Computed values

With r2SCAN, we obtain for CuGaCl4 in I-4, tetragonal (remark: doubtful: it relaxed to a cell whose proportions differ from the given one's by over 8%) a volume of 25 Å³ per atom. In the lab, CuGaCl4 (P-42c) shows a volume of 24.90 Å³/atom (288 K, diffraction).

With DD-RSH-CAM, we obtain for RbCsHgTe in F-43m, cubic a calculated band-gap energy of 2.8 eV.

With HISS, we obtain for VPd3 in Pm-3m, cubic (uniaxially strained by +2.25% along [111]) (remark: not the ground state) a density of states within about 0.2 eV of the Fermi energy of 0.553 states/eV per atom, a spin polarisation near the Fermi level of 21.59 % and a largest single-site spin moment (m_max) of 2.608 μB.

Calculations on Hf6NiGe2 in P-62m (-0.5% uniaxial strain along [0001]) with HSE06 yield a volume of 19 Å³ per atom.

Calculations on Li2CaMgBr5Cl in P1, triclinic with PBEsol yield an isotropic aggregate VP of 3.646 km s⁻¹, an isotropic aggregate VS of 1.969 km s⁻¹ and a Debye temperature from elastic wave velocities of 225.0 K.

Calculations on TiMnIrNi in Pmmm, orthorhombic with r2SCAN+rVV10 (remark: not the ground state) yield an enthalpy of formation of -0.6 eV per atom.

Calculations on PtAlGe in F-43m, cubic with MS-B86bl (remark: doubtful) yield a density of states within about 0.4 eV of the Fermi energy of 0.374 states/eV per atom.

Calculations on ilmenite cadmium metastannate in R-3, rhombohedral with r2SCAN0 yield a calculated direct gap Eg,dir of 3.941 eV. In the lab, it shows a band gap of 3.07 eV (ilmenite).

Calculations on ordered Al0.25Ga0.75N in Amm2, orthorhombic with LDA yield a maximum zone-centre vibrational frequency of the computational cell of 766.1 cm^-1 and a mixing energy relative to GaN and AlN in the P42/mnm structure of 4.739 meV per atom.

Calculations on Rb2VF4 in I4/mmm, tetragonal (under biaxial strain of -1% in the (001) plane) with r2SCAN+D3(BJ) yield a magnetic moment per atom of 0.0 μB/atom.

Calculations on NaLuAs2O7 in C2 (on the lattice of NaScAs2O7) with HSE06 yield a calculated band-gap energy of 5.9 eV.

With SevenNet-0 (machine-learned potential), we obtain for ordered Al0.25Ga0.75Se in C2, monoclinic a minimum optical phonon frequency ω_min at the Γ point (imaginary modes negative) of -86.74 cm^-1.

With WC, we obtain for MnP-type WP in Pnma (+3% biaxial strain in the (001) plane) a density of states within about 0.2 eV of the Fermi energy of 0.471 states/eV per atom.

Calculations on B2PN in R3m, rhombohedral with LDA yield an enthalpy of formation of -0.4 eV per atom.

Calculations on YAg5 in F-43m, cubic with MACE-MPA-0 (machine-learned potential) yield a G_VRH of 31.05 GPa, an E_VRH of 82.57 GPa, a c11 of 112.2 GPa, a c12 of 64.94 GPa, a c44 of 37.29 GPa and an isotropic Poisson ratio (VRH) of 0.329.

Calculations on Na3AgAu2F6 in C2/m, monoclinic with HSE06 (remark: doubtful: it includes the strain energy of another functional's geometry) yield a mixing energy relative to NaAgF2 and NaAuF2 in the C2/m structure of -14.11 meV per atom.

With PBEsol, we obtain for Al6P5As in P-4m2, tetragonal (uniaxially strained by +0.8% along [001]) a calculated direct gap Eg,dir of 1.383 eV.

Calculations on MgTiCu2 in P4/mmm, tetragonal with r2SCAN yield a volume of 15 Å³ per atom.

With MACE-MPA-0 (machine-learned potential), we obtain for Ti2Te in P63/mmc, hexagonal (remark: without LO-TO splitting) a highest phonon wavenumber at q = 0 (without LO–TO splitting) of 240 cm^-1.

Calculations on AlAsSiS in P3m1, trigonal with PBEsol0 yield a calculated band-gap energy of 2.3 eV.

Calculations on AuCu in P-6m2, hexagonal with PBEsol yield an ab-plane ρ × λ of 7.939 10⁻¹⁶ Ω m² and an out-of-plane (c-axis) ρλ product of 7.993 10⁻¹⁶ Ω m².

With MACE-MPA-0 (machine-learned potential), we obtain for SrYPt2Ga2 in P-3m1, trigonal a minimum optical phonon frequency ω_min at the Γ point (imaginary modes negative) of 58.60 cm^-1.

With r2SCAN, we obtain for indium antimonide-I a volume of 35 Å³ per atom. Experiment gives it a volume of 33.98 Å³/atom (diffraction).

With PBEsol, we obtain for NbRu4Mo in P-6m2 a bulk modulus of 291 GPa.

With HSE06, we obtain for PdPt7Ge2 in Cm an enthalpy of formation of -0.4 eV per atom.

With r2SCAN+SOC, we obtain for Hg3Cu in I4/mmm a density of states within about 0.2 eV of the Fermi energy of 0.334 states/eV per atom.

Calculations on RbKS in P42/mmc, tetragonal with PET-OMAD-S+D3(BJ) (machine-learned potential) yield a G_VRH of 8.44 GPa, an E_VRH of 22.33 GPa, a c11 of 32.35 GPa, a c12 of 16.67 GPa, a c13 of 14.20 GPa and a c33 of 34.92 GPa.

With PBEsol+SOC, we obtain for CsC2O2 in C2/m, monoclinic (uniaxially strained by +2.4% along [010]) a calculated direct gap Eg,dir of 2.796 eV.

Calculations on Zn3Al in C2/m, monoclinic (under biaxial strain of +1% in the (010) plane) with r2SCAN yield a density of states within about 0.2 eV of the Fermi energy of 0.275 states/eV per atom and a Fermi velocity averaged over the Fermi surface of 13.90 10⁵ m/s.

With PBEsol, we obtain for RbCaSbI6 in P312, trigonal (under biaxial strain of -0.75% in the (0001) plane) a minimum optical phonon frequency ω_min at the Γ point (imaginary modes negative) of 11.89 cm^-1.

With r2SCAN+rVV10, we obtain for PdSiS3 in C2/m (-2.25% uniaxial strain along [010], other dimensions held) a calculated band-gap energy of 1.3 eV.

Calculations on ordered Cs2Se0.5S2.5 in Cm, monoclinic (lattice parameters set to Fr4SeS5 values) with r2SCAN yield a calculated direct gap Eg,dir of 1.584 eV.